{"compound": "PbCd3Se4", "space_group": "Cm", "system": "+1.2% biaxial strain in the (100) plane", "method": "LDA", "volume per atom [Å³/atom]": 28}
{"compound": "WPBi", "space_group": "Pmn2₁", "method": "PET-OMAD-S (machine-learned potential)", "volume per atom [Å³/atom]": 20}
{"compound": "InAlPSb", "space_group": "Pmm2", "method": "PET-OMat-S (machine-learned potential)", "volume per atom [Å³/atom]": 28}
{"compound": "GeSi₃C₃Sn", "space_group": "Cm", "system": "+0.75% equibiaxial strain in (001)", "method": "PBEsol", "volume per atom [Å³/atom]": 14}
{"compound": "NbWO₄", "space_group": "Cmmm", "system": "-2.4% equibiaxial strain in (100)", "method": "PBE", "volume per atom [Å³/atom]": 11}
{"compound": "Nb₃MoCo₈", "space_group": "P4̄m2", "system": "12 GPa", "method": "SevenNet-0 (machine-learned potential)", "volume per atom [Å³/atom]": 12}
{"compound": "IrCoGeSi", "space_group": "P2₁", "system": "-1.5% equibiaxial strain in (001)", "method": "PBE", "volume per atom [Å³/atom]": 13}
{"compound": "KInHf2Se6", "space_group": "Amm2", "system": "at 4 GPa", "method": "PET-OMat-S (machine-learned potential)", "remark": "doubtful: the cell's symmetry or starting geometry may have kept it from a lower structure", "volume per atom [Å³/atom]": 27}
{"compound": "MgCdZn₂S₄", "space_group": "P3m1", "system": "P3m1-type order, 30% pairs of dissimilar atoms", "method": "PET-OMat-S (machine-learned potential)", "volume per atom [Å³/atom]": 22}
{"compound": "InAlAsBi", "space_group": "R3m", "method": "WC", "volume per atom [Å³/atom]": 30}
{"compound": "CaSO4", "space_group": "P6222", "method": "LDA", "volume per atom [Å³/atom]": 14, "experimental value": "volume 14.72 Å³/atom (diffraction)"}
{"compound": "TaNb₅C₆", "space_group": "P6̄", "system": "+2% equibiaxial strain in (0001)", "method": "SevenNet-0 (machine-learned potential)", "volume per atom [Å³/atom]": 13}
{"compound": "Sb (antimony)", "space_group": "Im3̄m", "method": "PBE", "volume per atom [Å³/atom]": 27, "experimental value": "Sb (R-3m): volume 29.99 Å³/atom (78 K, diffraction)"}
{"compound": "InAlSb₂", "space_group": "P4̄m2", "system": "[001] axis strained uniaxially by +0.8%", "method": "PBE+D4", "volume per atom [Å³/atom]": 32}
{"compound": "PdNi", "space_group": "R-3m", "system": "+0.75% biaxial strain in the (0001) plane", "method": "SevenNet-0 (machine-learned potential)", "volume per atom [Å³/atom]": 14}
{"compound": "cubic antiperovskite Na₃OI", "method": "PBE", "volume per atom [Å³/atom]": 21}
{"compound": "MgZn₅S₆", "space_group": "Pmm2", "method": "PBEsol", "volume per atom [Å³/atom]": 20}
{"compound": "Zn₄SSe₂Te", "space_group": "I4̄", "system": "[100] axis strained uniaxially by +1.5%", "method": "PET-OMAD-S (machine-learned potential)", "volume per atom [Å³/atom]": 23}
{"compound": "ScInN2", "space_group": "P3m1", "method": "r2SCAN", "volume per atom [Å³/atom]": 15}
{"compound": "Cu (copper)", "method": "PET-OMAD-S (machine-learned potential)", "volume per atom [Å³/atom]": 11, "experimental value": "volume 11.58 Å³/atom (diffraction)"}
{"compound": "Cd₆S₂Se₃Te", "space_group": "P31m", "system": "[0001] axis strained uniaxially by -1.2%", "method": "MACE-MPA-0 (machine-learned potential)", "volume per atom [Å³/atom]": 30}
{"compound": "zinc-blende AlAs", "space_group": "F-43m", "method": "LDA", "volume per atom [Å³/atom]": 22, "experimental value": "volume 22.67 Å³/atom (diffraction)"}
{"compound": "ZrVSi2", "space_group": "Pmmm", "method": "PBE", "volume per atom [Å³/atom]": 16}
{"compound": "Ti₄GaAl₃", "space_group": "Cmmm", "method": "PBEsol", "volume per atom [Å³/atom]": 16}